First-principles data

formula  space group  system  observed  functional  remark  result
Nb$_2$N  P6$_3$/mmc, No. 194  -  Nb2N (phase not stated): formation enthalpy -59.9 kcal/mol (298 K)  r²SCAN  -  energy of formation -0.8 eV/atom
MgCoSb  F$\bar{4}$3m, No. 216  -  -  RPA@r2SCAN  -  energy of formation -0.2 eV/atom
TiPt$_6$Pd  P4/mmm, No. 123  -  -  HISS  -  density of states within about 0.2 eV of the Fermi level 0.635 states/eV per atom
V$_3$Ru  Pm$\bar{3}$n, No. 223  -  -  rMS-RPBEl  -  volume 13 Å³/atom
Be$_2$SnGeBi$_2$As$_2$  C2, No. 5  -  -  GGA-PBEsol  -  lowest optical phonon at the zone centre (negative if imaginary) 51.59 cm⁻¹
LaZnSi  P-6m2  -  -  HSEsol  -  volume 22 Å³/atom
Gd$_6$TeO$_{12}$  R$\bar{3}$, No. 148  -  -  HSEsol  -  hole mass (harmonic mean over directions) 1.722 m_e; shear modulus (Hill average) 73.81 GPa; Young's modulus (Hill average) 191.4 GPa; elastic constant C11 253.4 GPa; elastic constant C12 121.3 GPa; elastic constant C13 98.67 GPa
InGa3Te3Se  P3m1  -0.75% biaxial strain in the (0001) plane  -  r2SCAN+rVV10  -  calculated band gap 0.8 eV
ZrAuGa  F$\bar{4}$3m, No. 216  -  -  WC  without LO-TO splitting  top optical phonon 197 cm-1
Cu$_9$SnRh$_2$  Immm, No. 71  -  -  r²SCAN  -  energy of formation 0.0 eV/atom
Sc2HfCu  P4/mmm  -  -  r²SCAN  -  energy of formation -0.1 eV/atom
SrRhGe$_2$Si  I4mm, No. 107  -  -  GGA-PBEsol  without LO-TO splitting  top optical phonon 335 cm-1
PbCd$_3$Se$_3$Te  Pmm2, No. 25  -  -  GGA-PBEsol  -  lowest optical phonon at the zone centre (negative if imaginary) 20.99 cm⁻¹; mean electronic relative permittivity 7.854; long-wavelength refractive index (mean over directions) 2.803
Ta4AuC2S  P-6m2  -  -  r²SCAN  -  density of states within about 0.2 eV of the Fermi level 0.305 states/eV per atom
Ti$_3$Se$_4$Te$_2$  P3m1, No. 156  -  -  HSE06+D3(BJ)  -  density of states within about 0.2 eV of the Fermi level 0.234 states/eV per atom
hexagonal GeO$_2$  -  (0001)-plane biaxial strain: -3%  unstrained GeO2 (P3121): volume 13.54 Å³/atom (298 K, diffraction)  r²SCAN  -  volume 13 Å³/atom
NaSc₂BiO₆  R3, rhombohedral  -  -  LDA  -  volume 12 Å³/atom
Zr$_4$N$_4$At$_3$Br  Fmm2, No. 42  -  -  DD-PBE0  -  calculated smallest direct gap 1.824 eV
MnFe$_2$Al$_3$  Cmmm, No. 65  -  -  PBEsol+SOC  -  net moment 0.0 μB/atom
Cs2HgGeSe4  I-42m  -2.4% uniaxial strain along [110]  -  r2SCAN50+SOC  -  calculated band gap 4.7 eV
Ag$_2$ZnIn  R3m, No. 160  -  -  PET-MAD-S 1.6 (machine-learned potential)  -  elastic constant C44 11.86 GPa; Poisson's ratio (Hill average) 0.380; longitudinal speed of sound in a polycrystal 3.107 km/s; transverse speed of sound in a polycrystal 1.366 km/s; elastic Debye temperature 171.0 K
TiCu$_2$Al  F$\bar{4}$3m, No. 216  -  TiCu2Al (Fm-3m): volume 13.66 Å³/atom (diffraction)  HISS  -  volume 14 Å³/atom
Ir2NiCoAl4  Cmmm  -  -  AM05  -  density of states within about 0.2 eV of the Fermi level 0.420 states/eV per atom
FeSi-type RhSn  -  -  -  HSE  -  density of states within about 0.4 eV of the Fermi level 0.252 states/eV per atom